formula & space group & system & theory & result & observed \\
\hline
EuB6 & Pm-3m & - & revPBE+U & largest spin moment on one atom 6.696 μB & - \\
B2 RuZr & Pm-3m & on the lattice of CuZr & DFT-PBEsol & elastic constant C44 69.85 GPa; Poisson's ratio (Hill average) 0.315; longitudinal speed of sound in a polycrystal 5.800 km/s; transverse speed of sound in a polycrystal 3.017 km/s; elastic Debye temperature 392.9 K & - \\
TiTaSi$_{2}$ & Pmm2 & - & AM05 & density of states within about 0.2 eV of the Fermi level 0.546 states/eV per atom; mean Fermi velocity 4.992 10⁵ m/s & - \\
CoNiCu & Cm & -2% uniaxial strain along [010] & MACE-MPA-0 (machine-learned potential) & volume 11.2 Å³ per atom & - \\
Nb$_{2}$SSe$_{2}$Te & P3m1 & P3m1 ordering, 31% unlike pairs & rev-vdW-DF2 & density of states within about 0.4 eV of the Fermi level 0.797 states/eV per atom; energy relative to the P3m1 order with 8% unlike pairs 0.988 meV/atom & - \\
Mn$_{3}$Zn$_{9}$B$_{5}$ & P$\bar{6}$2m & - & DFT-PBE & energy of formation 0.33 eV per atom & - \\
Mg$_{2}$GaAl$_{3}$O$_{8}$ & Cm & +2.4% [010] uniaxial strain, lateral dimensions fixed & MACE-MPA-0+D3(BJ) (machine-learned potential) & energy relative to the unstrained cell 4.810 meV/atom; uniaxial stress, positive in tension 6.153 GPa & - \\
Al$_{2}$CS & R3m & +2% [11$\bar{2}$0] uniaxial strain, lateral dimensions fixed & PET-OMAD-S (machine-learned potential) & lowest optical phonon at the zone centre (negative if imaginary) 141.1 cm⁻¹ & - \\
WAg & Cmmm & - & vdW-DF2 & energy of formation 0.67 eV per atom & - \\
ordered Mg$_{0.5}$Cd$_{0.5}$Se & R3m & - & SevenNet-0+D3(BJ) (machine-learned potential) & bulk modulus 49 GPa & - \\
Al$_{3}$B$_{5}$N$_{8}$ & Pmm2 & - & rev-vdW-DF2 & lattice constant a 5.447 Å; lattice constant b 6.535 Å; lattice constant c 4.824 Å; density 2.389 g/cm³; mean distance to the nearest neighbour 1.515 Å & - \\
NbTi3C4 & Pmmm & -2.4% biaxial strain in the (001) plane & GFN1-xTB (tight binding) & energy relative to the unstrained cell 17.87 meV/atom; mean in-plane stress, positive in tension -13.32 GPa & - \\
Ba$_{2}$FeNbO$_{6}$ & P4/mmm & - & DFT-PBEsol & net moment 0.39 μB per atom & - \\
CsRbZrCl$_{6}$ & F$\bar{4}$3m & - & DFT (LDA) & volume 27.1 Å³ per atom & - \\
alpha-quartz BeF2 & P3121 & - & DFT-PBE & volume 12.1 Å³ per atom & volume 11.21 Å³/atom (100 K, diffraction) \\
PdAuSn$_{8}$ & C222 & (010)-plane biaxial strain: +0.8% & rSCAN & volume 25.0 Å³ per atom & - \\
Cd$_{5}$HgS$_{3}$Se$_{3}$ & P3m1 & - & DFT-PBEsol & energy of formation -0.53 eV per atom & - \\
Sr$_{3}$MnSi$_{2}$O$_{8}$ & C2/c & - & PBE+U & volume 13.7 Å³ per atom & - \\
Mn$_{2}$FePtZn$_{4}$ & Pmmm & - & DFT-PBE & density of states within about 0.2 eV of the Fermi level 0.618 states/eV per atom; spin polarisation near the Fermi level -49.22 %; largest spin moment on one atom 3.087 μB & - \\
Ga2PAs & P3m1 & -1% biaxial strain in the (10-10) plane & PET-OMat-S (machine-learned potential) & lowest optical phonon at the zone centre (negative if imaginary) 58.34 cm⁻¹ & - \\
Ti$_{3}$Co$_{3}$GeSi$_{2}$ & P$\bar{6}$2m & under 3 GPa & DFT-PBEsol & lattice constant a 5.944 Å; lattice constant c 3.719 Å; density 6.555 g/cm³; mean distance to the nearest neighbour 2.382 Å; shortest distance from Co to its first shell of neighbours 2.281 Å; longest distance from Co to its first shell of neighbours 2.939 Å & - \\
HgF$_{2}$ & P4$_{2}$/mnm & - & PBE0 & calculated smallest direct gap 3.818 eV & - \\
HfSn$_{3}$O$_{8}$ & C2/m & - & SevenNet-l3i5 (machine-learned potential) & volume 12.7 Å³ per atom & - \\
ordered Zr$_{0.5}$Ti$_{0.5}$I$_{4}$ & C2 & - & PBE+D3(BJ) & hole mass (harmonic mean over directions) 0.609 m_e & - \\